Computed values

1. RbLiBr₂ (No. 71): vdW-DF3-opt2 average electron effective mass 0.37 m_e
2. Al12Si (Im-3): r2SCAN+D3(BJ) ΔEf 0.1 eV per atom
3. TaSi₂ (No. 153), Cu_Si, substitution level 1/18: HSE near-Fermi-level density of states (DOS, window half-width ≈ 0.4 eV) 0.215 states/eV per atom
4. TiPd (No. 123), Cu_Pd, substitution level 1/16: SevenNet-0 (machine-learned potential) energy of substitution 0.9 eV
5. Ca₂CdO₃(001) surface (No. 71), thickness t = 15.0 Å: HISS theoretical bandgap energy 3.2 eV
6. Zr₃Pt₄Sb₄ (No. 121), neutral V_Zr (site 2 of 2), 33-atom supercell: HSE theoretical largest energy gap near the Fermi level 0.815 eV, theoretical E_LUMO − E_HOMO 0.000 eV
7. Ba₂UMnS₂O₄ (No. 139): PBEsol+SOC harmonic average of the effective mass of holes over crystal directions 1.384 m_e, largest on-site spin moment 4.249 μ_B, maximum magnitude of the site-projected orbital moment 0.180 μ_B
8. Hf₆Al₂N(111) surface (No. 225), thickness t = 20.1 Å: HSE workfunction 4.3 eV
9. SrCuO₄ (No. 2): MACE-MPA-0 (machine-learned potential) (remark: doubtful: it relaxed to a cell whose proportions differ from the given one's by over 8%) Hill-averaged shear modulus GH 20.65 GPa, aggregate Young's modulus Y (VRH) 55.70 GPa, Poisson's ratio (Voigt–Reuss–Hill average) 0.349, polycrystalline longitudinal sound velocity 4.589 km s⁻¹, isotropic aggregate VS 2.211 km s⁻¹, θD^el 306.3 K
10. Cs₂Rb₂HgBi₂ (No. 166), Sn_Bi, substitution level 1/8: r2SCAN+D3(BJ)-ATM net spin magnetisation per cell 1 μ_B, largest on-site spin moment 0.220 μ_B
11. Bi3SbSeTe5 (R3m): HSE06+D3(BJ) theoretical largest energy gap near the Fermi level 0.531 eV, theoretical E_LUMO − E_HOMO 0.531 eV
12. BaIrP (No. 198), C_P, substitution level 1/16: r²SCAN energy of substitution 3.7 eV
13. Ga₃Al₂P₄Sb(010) surface (No. 44), thickness t = 7.9 Å: sX-LDA conduction band minimum below the vacuum level 4.3 eV
14. Co5Pt2 (C2/m), (001) surface, 17.1 Å film: GGA-PBEsol γ_surf 2.6 J m-2
15. FePd₃ (No. 139): HSE magnetic moment 1.1 μB/atom [measured: FePd3 (Pm-3m): saturation moment per atom = 1.1 μB (magnetic induction)]
16. Mg₃Sc₂Au₂Zn (No. 115), Ga_Zn, substitution level 1/4: HSE energy of substitution -0.4 eV
17. V₂WRh(110) surface (No. 123), thickness t = 6.4 Å: GGA-PBEsol workfunction 4.8 eV
18. RhCo3 (P4/mmm), (110) surface, 3.6 Å film: PBEsol+SOC near-Fermi-level density of states (DOS, window half-width ≈ 0.2 eV) 1.409 states/eV per atom, largest on-site spin moment 1.830 μ_B, maximum magnitude of the site-projected orbital moment 0.094 μ_B
19. Sc2GeN (R-3m), neutral Ge vacancy, 28-atom cell: GGA-PBEsol near-Fermi-level density of states (DOS, window half-width ≈ 0.4 eV) 0.384 states/eV per atom
20. Ni₄AuS₈ (No. 216), Fe_Au, substitution level 1/4: SevenNet-l3i5 (machine-learned potential) energy of substitution -1.5 eV
21. Ti₅Ir₆Zn(001) surface (No. 71), thickness t = 12.3 Å: r2SCAN+D3(BJ)-ATM near-Fermi-level density of states (DOS, window half-width ≈ 0.2 eV) 0.731 states/eV per atom
22. Cs₂PbF₆ (No. 164), neutral V_Cs, 27-atom supercell: optPBE-vdW net spin magnetisation per cell 1 μ_B, largest on-site spin moment 0.085 μ_B
23. YMoN3 (Ama2), (100) surface, 3.7 Å film: r2SCAN+SOC conduction band minimum below the vacuum level 2.8 eV
24. Mg3YCu3, (0001) film, about 9 Å thick (on the ordered crystal's own axes), with Cd for the outermost Mg: HSE12s theoretical bandgap energy 0.0 eV
25. Mo₃Rh₅ (No. 38), neutral V_Mo (site 3 of 3), 32-atom supercell: HISS near-Fermi-level density of states (DOS, window half-width ≈ 0.4 eV) 0.534 states/eV per atom
26. Y₄HfRh₅ (No. 123): vdW-DF3-opt1 near-Fermi-level density of states (DOS, window half-width ≈ 0.2 eV) 0.497 states/eV per atom
27. La2PtAu3Al4 (P-4m2), neutral Au-on-La antisite, 30-atom cell: GGA-PBEsol near-Fermi-level density of states (DOS, window half-width ≈ 0.4 eV) 0.513 states/eV per atom
28. BaMgBiH (P4/nmm), (100) surface, 9.4 Å film: HSE theoretical Eg^dir 1.620 eV
29. Hf₃Zr₂S₆Te₄ (No. 8): r2SCAN+D3(BJ) ΔEf -1.5 eV per atom
30. CaVF5 (C2/c), Cl substituting for F (site 3 of 3), 1 in 20: HISS theoretical largest energy gap near the Fermi level 4.815 eV, theoretical E_LUMO − E_HOMO 4.815 eV, net spin magnetisation per cell 8 μ_B, largest on-site spin moment 1.648 μ_B
31. LaPd₂Al₄Si (No. 129): GGA-PBEsol near-Fermi-level density of states (DOS, window half-width ≈ 0.4 eV) 0.361 states/eV per atom
32. Co₂CuPtNi₃ (No. 2): EAM (force field) volume per atom 11 Å^3/atom